Computed values

compound	space group	lab value	method	result
Cs2SiF6	No. 225	volume 19.52 Å³/atom (diffraction)	DFT-r2SCAN	volume per atom 19.4 Å³/atom
VMnNaO5	No. 31	-	PBE+U	E_form -2.02 eV per atom
InBBi2	R3m	-	DFT-PBEsol	average Fermi velocity 6.842 10⁵ m/s
ZnSn3O4	No. 12	-	DFT (LDA)	E_form -1.21 eV per atom